[HSE] argutite (GeO2), (001) surface, 7.2 Å film: calculated bandgap = 2.30 eV; vs observed: bulk GeO2 (rutile, P42/mnm): band gap = 4.68 eV (10 K, optical absorption)
[HSE] InTlS2-II(11-20), 5.8 Å film: calculated bandgap = 1.66 eV; vs observed: bulk InTlS2 (C2/c): band gap = 2.2 eV (indirect)
[HSE] GeSc2Te4 (I-4m2), (100) surface, 11.7 Å film: calculated bandgap = 1.07 eV
[HSE06@PBE] AlGaYN3(100) (P2_1), 5.1 Å film: calculated bandgap = 2.54 eV
[GGA-PBEsol] Ga3As2Sb (I-4m2), (100) surface, 8.2 Å film: calculated bandgap = 0.62 eV
[GGA-PBEsol] Ge3SSeTe(010) (Cm), 6.0 Å film: calculated bandgap = 0.65 eV
[GGA-PBE] melonite (NiTe2), (10-10) surface, 13.3 Å film: calculated bandgap = 0.00 eV; vs observed: bulk NiTe2 (P-3m1): band gap = 0 eV (a metal, no gap)
[PBE+D3(BJ)] ordered GaSe0.5S0.5 (R3m), two-dimensional crystal, 2 layers: calculated bandgap = 1.67 eV
[HSE06@PBE] SrZnNF (P4/nmm): calculated bandgap = 2.55 eV
[GGA-PBEsol] wolframite-type TaScO4(010), 11.3 Å film: calculated bandgap = 4.02 eV
[GGA-PBEsol] Cu3Pt(110) (Pmmm), 8.7 Å film: calculated bandgap = 0.00 eV; vs observed: bulk Cu3Pt (disordered fcc (A1), Fm-3m): band gap = 0 eV (metallic, no gap)
[GGA-PBE] GaCuSSe(11-20) (P3m1), 3.9 Å film: calculated bandgap = 1.65 eV; vs observed: bulk GaCuSSe (I-42d): optical gap = 1.92 eV (temperature not clearly stated, probably 77 K, absorption)
[r²SCAN+D3(BJ)] ordered SnS0.5Se1.5 (C2/m): calculated bandgap = 0.79 eV
[GGA-PBE] TiZr3Hf2C2N4 (Amm2): calculated bandgap = 0.00 eV
[HSE06@PBE] Al2CS (R3m): calculated bandgap = 1.78 eV
[GGA-PBE] FeCoB2 (Pmn21): calculated bandgap = 0.00 eV
[GGA-PBEsol] SnPbSe2(100) (P4/nmm), 4.3 Å film: calculated bandgap = 1.33 eV
[HSE06@PBE] GaP(110), 7.8 Å film: calculated bandgap = 2.01 eV; vs observed: bulk GaP (cubic, F-43m): band gap = 2.26 eV (300 K)
[AM05] SnV2GeH2 (Pmm2): calculated bandgap = 0.00 eV
[rVV10] PtNa2O2(010) (Immm), 7.0 Å film: calculated bandgap = 0.00 eV
[HSE06@PBE] Y2AsPO8 (I-4m2): calculated bandgap = 6.05 eV
[GGA-PBE] ordered In0.5Ga1.5O3 (R3): calculated bandgap = 1.91 eV; vs observed: In0.5Ga1.5O3 (alloy, monoclinic beta-Ga2O3 type (dominant), C2/m): band gap = 4.55 eV (film)
[GGA-PBEsol] InBAlAs3(100) (Imm2), 3.8 Å film: calculated bandgap = 0.56 eV
[PBE0@PBE] ilmenite CdSnO3 (R-3): calculated bandgap = 3.44 eV; vs observed: band gap = 3.07 eV (ilmenite)